1. tetragonal PbTiO3, +2% biaxial strain parallel to (110), zero out-of-plane strain: evGW0@r2SCAN theoretical bandgap 3.56 eV
2. D019 MoIr3: vdW-DF-C09 (remark: doubtful) density of states within about 0.2 eV of the Fermi energy 0.684 states/eV per atom
3. Hf3S3Se2Te (P3m1): r2SCAN+rVV10 E_f -1.60 eV per atom
4. Ni2Cd3 (P-3m1): DFT-PBEsol (remark: without LO-TO splitting) highest optical phonon frequency at Γ 217 cm⁻¹
5. AuTlI2Br2 (C2/c): HISS+SOC (remark: doubtful: it includes the strain energy of another functional's geometry) enthalpy of mixing ΔH_mix from the C2/m end members AuTlBr4 and AuTlI4 -1.233 meV/atom
6. MgZn3Se3Te (P3m1), -1% biaxial strain in the (11-20) plane: DFT-PBEsol (remark: without LO-TO splitting) highest optical phonon frequency at Γ 307 cm⁻¹
7. Ba2AuP (R-3m): PET-MAD-S 1.6+D3(BJ) (machine-learned potential) volume 35.5 Å³ per atom
8. Na2AcLuSe4 (P2/m): DFT (r2SCAN) (remark: without LO-TO splitting) highest optical phonon frequency at Γ 180 cm⁻¹
9. MgZn3S2Se2 (R3m): GW (G0W0 from HSE06) theoretical smallest direct gap 3.231 eV
10. TiZr2S3Se3 (P3m1): PBEsol+DMFT max. long-lived d moment (PM state) 0.017 Bohr magnetons, maximum instantaneous local moment of a d shell 1.431 Bohr magnetons
11. rutile HfO2 (P4_2/mnm), +2% biaxial strain parallel to (001), zero out-of-plane strain: DFT (LDA) theoretical smallest direct gap 3.704 eV; vs experiment: unstrained HfO2 (monoclinic, P21/c): smallest direct gap 5.61 eV (powder, 300 K, diffuse reflectance)
12. ScMnPb (P6_3/mmc): hybrid DFT (HSE06) density of states within about 0.2 eV of the Fermi energy 0.634 states/eV per atom, spin polarisation near the Fermi level -43.11 %, highest spin magnetic moment among all atomic sites 4.499 Bohr magnetons
13. RbAuF6 (R-3): DFT (r2SCAN) static relative permittivity 4.5
14. Li2LuBiTe4 (P2/m): DFT (r2SCAN) hole effective mass mh* harmonically averaged over directions 0.291 m_e
15. Cd3In2GaAs3S3 (Cm): BEEF-vdW theoretical bandgap 0.29 eV
16. TlCu3S2 (C2/m): r2SCAN0 volume 18.3 Å³ per atom
17. NbZr2 (P6/mmm): SOGGA E_f 0.17 eV per atom
18. PdGe2 (Pnnm): DFT-PBEsol electrical resistivity at 300 K 18.6 μΩ·cm
19. CaLiAl (P-62m), on the lattice of CaMgAl: DFT (LDA) (remark: doubtful) density of states within about 0.2 eV of the Fermi energy 1.012 states/eV per atom
20. NaTl2NbSe4 (I-42m): DD-RSH-CAM theoretical bandgap 2.60 eV
21. Ti2IrCu5 (C222): DFT (r2SCAN) E_f -0.24 eV per atom
22. Pb2Ge3Si3 (Pm): DFT (LDA) density of states within about 0.4 eV of the Fermi energy 0.130 states/eV per atom
23. V3S3SeTe2 (Cm): HSE06+D3(BJ) theoretical bandgap 0.46 eV
24. LiMgLaPd2 (I-4m2), +1.6% axial strain in the [100] direction: PET-OMAD-S (machine-learned potential) (remark: without LO-TO splitting) highest optical phonon frequency at Γ 418 cm⁻¹
25. Cs3AsO4 (P6_3): hybrid DFT (HSE06) E_f -1.67 eV per atom; vs experiment: Cs3AsO4 (phase not stated): formation enthalpy -1668.5 kJ/mol (298.15 K)
26. Ta2Nb4CN2 (C2): SevenNet-0 (machine-learned potential) (remark: without LO-TO splitting) highest optical phonon frequency at Γ 556 cm⁻¹
27. NbMoSi4 (C2/m): DFT (r2SCAN) (remark: without LO-TO splitting) highest optical phonon frequency at Γ 394 cm⁻¹
28. Mo2RuCu (P4mm): DFT (r2SCAN) density of states within about 0.2 eV of the Fermi energy 0.945 states/eV per atom, average vF 2.698 10⁵ m/s, direction-averaged ωp 4.142 eV, basal-plane Drude plasma energy ħω_p 4.103 eV, intraband plasma energy for polarisation parallel to the c axis 4.219 eV, (ρλ)_avg over directions 9.914 10⁻¹⁶ Ω m²
29. Zr4P2Se3S (Pm), -2.25% axial strain in the [100] direction: MS-B86bl theoretical bandgap 0.00 eV
30. YGaF6 (Fm-3m): DFT (LDA) (remark: without LO-TO splitting) highest optical phonon frequency at Γ 667 cm⁻¹
31. LaEuPd6Au4 (Immm): DFT-PBEsol E_f -0.55 eV per atom
32. SrCaMgAsSb (Cmc2_1): MS1 electron effective mass m* 0.32 m_e